Computed values

| formula | symmetry | case | theory | remark | result | experimental value |
|---|---|---|---|---|---|---|
| orthorhombic PdGe | Pmma, orthorhombic | - | PET-OMat-S (machine-learned potential) | doubtful: it relaxed to a cell whose proportions differ from the given one's by over 8% | V/N 18 Å3/atom | PdGe (Pnma): volume = 15.75 Å³/atom (diffraction) |
| orthorhombic TaAg | Cmmm, orthorhombic | - | MACE-MPA-0 (machine-learned potential) | - | V/N 18 Å3/atom | - |
| orthorhombic NbVP2 | Imm2, orthorhombic | (001) plane strained biaxially by -4.5% | DFT-PBEsol | - | DOS within ~0.2 eV of E_F 0.312 states/eV per atom; mean carrier speed at the Fermi energy 2.751 10⁵ m/s | - |
| orthorhombic SnSi5 | Imm2, orthorhombic | at the lattice parameters of GeSi5 | PET-OMat-S (machine-learned potential) | - | G_H 48.47 GPa; VRH Young's modulus 125.8 GPa | - |
| tetragonal Hf4CN | I-4m2, tetragonal | (001) plane strained biaxially by -1.5% | DFT-PBEsol | - | calculated band gap 0.0 eV | - |
| GeSb2Se2Te2 | - | 2D sheet | DFT-PBE | doubtful | electron affinity 5.0 eV | - |
| tetragonal ZrPCl | P-4m2, tetragonal | - | vdW-DF-cx | - | electron band mass 0.22 m0 | - |
| orthorhombic CaGe | Cmcm, orthorhombic | at the lattice parameters of CaSi | DFT-PBEsol | - | mean nearest-neighbour distance 2.781 Å; Ge-site bond length averaged over the 2 nearest neighbours 2.532 Å | - |
| orthorhombic ordered Hf0.25Ti0.75Si | Pmmm, orthorhombic | under biaxial strain of +1% in the (010) plane, other dimensions fixed | PET-MAD-S 1.6 (machine-learned potential) | - | ΔE vs. the undeformed cell 3.254 meV atom⁻¹; direction-averaged in-plane stress σ_ip (positive for tension) 3.285 GPa | - |
| β-Si3N4 | - | - | DFT-PBEsol | - | calculated E_g^dir 4.431 eV | Si3N4 (c (cubic), Fd-3m): band gap = 4.8 eV |
| monoclinic Cd3Al5 | P2/m, monoclinic | - | PBEsol+D3 | - | DOS within ~0.2 eV of E_F 0.365 states/eV per atom | - |
| orthorhombic AuGaPAs | Pmm2, orthorhombic | - | DFT-PBEsol | without LO-TO splitting | highest phonon wavenumber at q = 0 (without LO–TO splitting) 357 cm^-1 | - |
| LiScS2 | R-3m | - | DFT-PBEsol | - | ΔH_f -1.8 eV/atom | - |
| HfPtSe4 | P-3m1 | - | DFT (LDA) | - | DOS within ~0.2 eV of E_F 0.118 states/eV per atom | - |
| rutile-type TeO2 | - | - | r²SCAN+D3(BJ) | - | bulk modulus K 166 GPa | TeO2 (tetragonal, P41212): bulk modulus = 43.22 GPa (298 K, isothermal, Hill average from single-crystal constants, ultrasonic pulse) |
| monoclinic Ag2Ni3Sn2 | Cm, monoclinic | (010) plane strained biaxially by -3% | MACE-MPA-0 (machine-learned potential) | - | ΔE vs. the undeformed cell 10.98 meV atom⁻¹; direction-averaged in-plane stress σ_ip (positive for tension) -3.633 GPa | - |
| rhombohedral ordered In0.5GaAl0.5S3 | R3, rhombohedral | - | MACE-MPA-0 (machine-learned potential) | - | V/N 19 Å3/atom | - |
| CaCO3 | Pnma | - | DFT-PBE | - | lattice parameter a 6.668 Å; b-axis length 8.522 Å; c 4.543 Å; density 2.575 g/cc; mean nearest-neighbour distance 1.515 Å | a = 5.742, b = 4.963, c = 7.968 Å (diffraction, on the paper's own axes), density = 2.93 g/cm³ (aragonite, specific gravity) |
| NbWTe4 | - | 2D sheet | PBE+SOC | - | work function Φ 4.9 eV | - |
| InGaAlN3 | P3m1 | - | WC | - | calculated band gap 0.8 eV | - |
| cubic ordered Ge0.125Si0.875 | P-43m, cubic | (001) plane strained biaxially by -3.6% | Tersoff (force field) | - | V/N 20 Å3/atom | - |
| trigonal CdAs2O6 | P-31m, trigonal | under biaxial strain of +1.5% in the (0001) plane, other dimensions fixed | HSE06@PBE | - | calculated E_g^dir 3.851 eV | - |
| orthorhombic ordered PbZr0.5Ti0.5O3 | Amm2, orthorhombic | - | DFT (r2SCAN) | - | V/N 14 Å3/atom | - |
| monoclinic Co3PdTe4 | P2/m, monoclinic | (100) plane strained biaxially by -2.4% | MACE-MPA-0 (machine-learned potential) | - | V/N 18 Å3/atom | - |